Ag₄Cu₅ (I4/mmm); MACE-MPA-0 (machine-learned potential) (remark: without LO-TO splitting); highest zone-center phonon 216 cm-1
InAl₂B₂As₅ (R3m); DFT-r2SCAN; formation energy -0.08 eV/atom
CsAlS₂ (C2/c), -0.75% [010] uniaxial strain; GLLB-SC; hole mass (harmonic mean over directions) 2.390 m_e
Ir₂TeSeF₂ (P3m1), P3m1 chemical order, 25% hetero-pairs; r2SCAN+rVV10; density of states within about 0.4 eV of the Fermi level 0.618 states/eV per atom; energy relative to the P3m1 order with 50% unlike pairs 425.9 meV/atom
Pb₅Sn₂Te₇ (Immm); DFT (LDA) (remark: doubtful); electron effective mass 0.12 m_e
Co₂C (Pnnm), -1.5% [100] uniaxial strain; DFT-r2SCAN (remark: doubtful: the average over energy may be far from the value at the Fermi level itself, and can even change the other way); density of states within about 0.2 eV of the Fermi level 0.858 states/eV per atom
YAsO₄ (I4₁/amd); DFT-HSE06; calculated band gap 0.00 eV
C₂H₂N₆O₄ (P2₁/c), pressurized to 4.5 GPa; rVV10; lowest optical phonon at the zone centre (negative if imaginary) 47.98 cm⁻¹
RuCo₅Cu₂ (Immm); DFT-r2SCAN; volume 11.6 Å³/atom
LaZn₅ (F4̄3m); DFT-HSE06; formation energy -0.14 eV/atom [experiment: LaZn5 (P6/mmm): formation enthalpy = -188 kJ/mol (give or take 0.039, at 298 K, by solution calorimetry in tin)]
Mn₂N (Pnnm), ε_biax = +2% in the (001) plane, all other strains zero; DFT-r2SCAN; density of states within about 0.2 eV of the Fermi level 0.486 states/eV per atom; spin polarisation near the Fermi level 13.47 %; largest spin moment on one atom 2.744 μB; energy relative to the unstrained cell 11.34 meV/atom; mean in-plane stress, positive in tension 8.869 GPa [experiment: unstrained Mn2N (orthorhombic, Pbcn): ordered moment = 1.6 μB (for Mn, 120 K)]
Ti₂VSSe₅ (P3m1), +3% [112̄0]/[11̄00] shear strain; r2SCAN+D3(BJ); density of states within about 0.2 eV of the Fermi level 0.296 states/eV per atom; spin polarisation near the Fermi level 36.91 %; largest spin moment on one atom 1.376 μB
Zr2S2SeTe (Cm); DFT-HSE06; calculated smallest direct gap 0.545 eV
ScMnC2 (P4/nmm); DFT-PBEsol; lowest optical phonon at the zone centre (negative if imaginary) 106.3 cm⁻¹
Zr4Ir4FeCoNi2Al4 (I-42m), +4.5% biaxial strain in the (001) plane; SevenNet-l3i5 (machine-learned potential); volume 15.4 Å³/atom
Co₃CuNi₄ (Cm); DFT-HSE06; density of states within about 0.2 eV of the Fermi level 0.206 states/eV per atom; spin polarisation near the Fermi level -5.23 %; largest spin moment on one atom 2.194 μB
Cd₂Sn₂AsSb₃ (C2), biaxially strained by -0.75% in the (100) plane; DFT-PBEsol; energy relative to the unstrained cell 0.686 meV/atom; mean in-plane stress, positive in tension -0.396 GPa
C₈H₈Fe₂N₈O₄S₂ (P1̄); PET-OMat-S+D3(BJ) (machine-learned potential) (remark: doubtful: a label or description may not fit the structure that was computed; without LO-TO splitting); highest zone-center phonon 3218 cm-1
NiPt (P2/m), +3% uniaxial strain along [001], other dimensions held; MEAM (force field); energy relative to the unstrained cell 11.06 meV/atom; uniaxial stress, positive in tension 8.659 GPa
Ga6AlN3P4 (R3m); DFT-r2SCAN; lattice constant a 3.579 Å; lattice constant c 61.55 Å; density 4.460 g/cm³; mean distance to the nearest neighbour 2.102 Å
VPt₃ (Pmmn); DFT-PBEsol; volume 14.4 Å³/atom [experiment: VPt3 (Pm-3m): volume = 14.59 Å³/atom (diffraction)]
C20H16Br2 (P-1), +1.5% biaxial strain in the (001) plane, other dimensions held; r2SCAN+rVV10 (remark: doubtful); hole mass (harmonic mean over directions) 5.589 m_e
Lu2AlNbO7 (Cm), -0.8% biaxial strain in the (001) plane; vdW-DF-cx; energy relative to the unstrained cell 1.178 meV/atom; mean in-plane stress, positive in tension -1.638 GPa
Pb₃CdS₄ (R3̄m); DFT-PBEsol (remark: without LO-TO splitting); highest zone-center phonon 242 cm-1
rutile TiO₂; DFT-HSE06; calculated smallest direct gap 3.383 eV [experiment: smallest direct gap = 3.2 eV (rutile)]
delafossite AgAlO₂ (R3̄m), -0.75% [112̄0] uniaxial strain; HSE06+BSE; median energy of the optical transitions 5.324 eV
InAl₅SbAs₅ (Pmm2); DFT-r2SCAN; calculated band gap 0.92 eV
Ca₂TaO₃ (Immm), pressurized to 8 GPa; DFT-r2SCAN; volume 11.8 Å³/atom
Cu₇Cd (Fm3̄m); DFT-PBEsol; formation energy 0.06 eV/atom
Ni₂PtCu₄Al₃ (P3m1); MACE-MPA-0 (machine-learned potential); shear modulus (Hill average) 32.91 GPa; Young's modulus (Hill average) 90.34 GPa; elastic constant C11 163.8 GPa; elastic constant C12 115.5 GPa; elastic constant C13 63.65 GPa; elastic constant C33 254.5 GPa
Co₄Pd₄Ni (I4/mmm); MACE-MPA-0 (machine-learned potential); lowest optical phonon at the zone centre (negative if imaginary) 87.25 cm⁻¹
Co₅GaC₂ (Immm), biaxially strained by -0.5% in the (001) plane; DFT-HSE06; magnetic moment 0.23 μB/atom